First-principles data

When YNi2Pb (space group P63/mmc, No. 194) is calculated with SCAN+rVV10, the average DOS within approximately ±0.2 eV of the Fermi level is 0.593 states/eV per atom.

When BaAgSeF (space group P4/nmm, No. 129) is calculated with revPBE0, the volume per atom is 23.2 Å^3/atom.

We ran DFT-PBEsol on ordered Hf0.25Zr0.75O2 (space group P1, No. 1) ((001) biaxial strain, ε = +1.5%) and found that its direction-averaged hole mass m_h (harmonic mean) is 1.773 m_e, its E_strain is 6.277 meV/atom and its average in-plane stress (tensile positive) is 6.307 GPa.

When Be2Cd3SSe4 (space group I-4m2) (-1.5% biaxial strain in the (001) plane) is calculated with mBJ, the electron effective mass m* is 0.23 m_e.

When Ca3YPt4 (space group I4/mmm, No. 139) (-1.5% [001] uniaxial strain) is calculated with hybrid DFT (HSE06), the average DOS within approximately ±0.2 eV of the Fermi level is 0.273 states/eV per atom, the E_strain is 1.150 meV/atom and the σ (uniaxial, tension positive) is -1.154 GPa.

When Mn2Co3 (space group R-3m, No. 166) is calculated with PBEsol+DMFT, the largest long-lived d-shell local moment in the paramagnetic state is 3.406 Bohr magnetons and the maximum instantaneous local moment of a d shell is 3.598 Bohr magnetons.

We ran DFT (r2SCAN) on CoNi3GeSi3 (space group R3, No. 146) ((0001) biaxial strain, ε = -1.5%) and found that its average DOS within approximately ±0.2 eV of the Fermi level is 0.318 states/eV per atom, its E_strain is 5.218 meV/atom and its average in-plane stress (tensile positive) is -5.033 GPa.

When Co2PdMn4 (space group I4mm, No. 107) is calculated with DFT (r2SCAN) (remark: not the ground state; doubtful: it includes the strain energy of another functional's geometry), the ΔE_f is 0.21 eV per atom.

When Sc4ZrZn5 (space group P4/mmm, No. 123) is calculated with r²SCAN+D3(BJ), the calculated energy band gap is 0.00 eV.

Experiment gives WRh3 (P63/mmc) a volume of 14.00 Å³/atom (diffraction). We ran DFT (r2SCAN) on WRh3 (space group Pm-3m, No. 221) and found that its volume per atom is 14.1 Å^3/atom.

We ran DFT (r2SCAN) on Nb4Co5Ni3 (space group Pm, No. 6) and found that its ΔE_f is -0.06 eV per atom.

When wurtz-stannite MgCu2SiSe4 (+1% [010] uniaxial strain) is calculated with MN12-SX, the calculated energy band gap is 2.22 eV.

We ran vdW-DF2 on MoTiSSe3 (space group Pm, No. 6) (using the HfTiSSe3 cell parameters) and found that its net magnetic moment μ is 0.24 μ_B/atom.

When Mn12Si5 (space group R32, No. 155) is calculated with PET-OMat-S (machine-learned potential), the volume per atom is 11.7 Å^3/atom.

We ran DFT (r2SCAN) on TiSn3S8 (space group R-3m, No. 166) ((11-20) biaxial strain, ε = +1%) and found that its volume per atom is 23.2 Å^3/atom.

We ran DFT-PBEsol on AgAl3As2Se2 (space group P-4m2, No. 115) and found that its calculated smallest valence-to-conduction band gap at the same k-point is 1.001 eV.

We ran DFT-PBEsol on ZnMn2CrO6 (space group R3) (-0.75% biaxial strain in the (0001) plane) (remark: doubtful: the average over energy may be far from the value at the Fermi level itself, and can even change the other way) and found that its average DOS within approximately ±0.2 eV of the Fermi level is 0.275 states/eV per atom and its spin polarization P close to the Fermi level is 89.53 %.

We ran r²SCAN+D3(BJ) on ordered SnS1.5Se0.5 (space group P-1, No. 2) ((001) biaxial strain, ε = -3.6%) and found that its direction-averaged hole mass m_h (harmonic mean) is 0.588 m_e, its E_strain is 17.73 meV/atom and its average in-plane stress (tensile positive) is -3.494 GPa.

We ran DFT-PBEsol on ordered Cd0.75Zn0.25S (space group R-3m, No. 166) (under 12 GPa pressure) and found that its volume per atom is 16.8 Å^3/atom.

We ran M08-SO on Pb3CdSe4 (space group Amm2) (at 2 GPa) and found that its calculated smallest valence-to-conduction band gap at the same k-point is 2.912 eV and its median optical transition energy E_med is 5.260 eV.

We ran DFT (r2SCAN) on NaPbTiBiO6 (space group F-43m, No. 216) and found that its electron effective mass m* is 0.35 m_e.

We ran DFT-PBEsol on Y3NiAg2 (space group P4/mmm, No. 123) and found that its bulk modulus K is 80 GPa.

We ran DFT (LDA) on ordered Mg0.25Hg0.75S0.5Se0.5 (space group R3m, No. 160) and found that its volume per atom is 25.6 Å^3/atom.

We ran DFT (r2SCAN) on Ag2SnSbTe4 (space group P2/m, No. 10) and found that its ΔE_f is -0.15 eV per atom.

When NbCuAl (space group Imma) is calculated with r²SCAN+rVV10, the ΔE_f is -0.36 eV per atom.

We ran DFT (r2SCAN) on In3BSb4 (space group P4/mmm) and found that its calculated energy band gap is 0.00 eV.

We ran RPA@PBEsol on Ni2Zn (space group Immm, No. 71) (remark: doubtful: it includes the strain energy of another functional's geometry) and found that its ΔE_f is -0.13 eV per atom.

Measurements on URu2Si2 (I4/mmm) find an ordered moment of 0.03 μB (CeCu2Si2 type, for U). We ran LDA+U on URu2Si2 (space group I4/mmm) (remark: not the ground state) and found that its average DOS within approximately ±0.2 eV of the Fermi level is 1.441 states/eV per atom, its spin polarization P close to the Fermi level is 49.82 % and its maximum site-projected spin moment is 1.224 Bohr magnetons.

We ran DFT (r2SCAN) on Co2Cu5Al (space group R-3m, No. 166) (-0.75% [0001] uniaxial strain) and found that its average DOS within approximately ±0.2 eV of the Fermi level is 0.457 states/eV per atom, its spin polarization P close to the Fermi level is -37.36 % and its maximum site-projected spin moment is 1.926 Bohr magnetons.

We ran DFT-PBEsol on Nb7Cr (space group I4/mmm) and found that its elastic stiffness coefficient c33 is 271.8 GPa, its elastic stiffness coefficient c44 is 13.93 GPa, its Hill-averaged Poisson ratio is 0.434, its polycrystalline longitudinal sound velocity is 5.048 km/s, its polycrystalline transverse sound velocity is 1.726 km/s and its θ_D from elastic constants is 228.7 K.

In the lab, BaO (NaCl type, Fm-3m) shows a smallest direct gap of 3.98 eV (single crystal, 2 K, direct gap at X point). When NiAs-type baria (space group P63/mmc, No. 194) is calculated with hybrid DFT (HSE06), the calculated smallest valence-to-conduction band gap at the same k-point is 3.874 eV and the median optical transition energy E_med is 9.185 eV.

When Mg2Si3 (space group Pnnm, No. 58) is calculated with DFT-PBEsol, the ΔE_f is 0.23 eV per atom.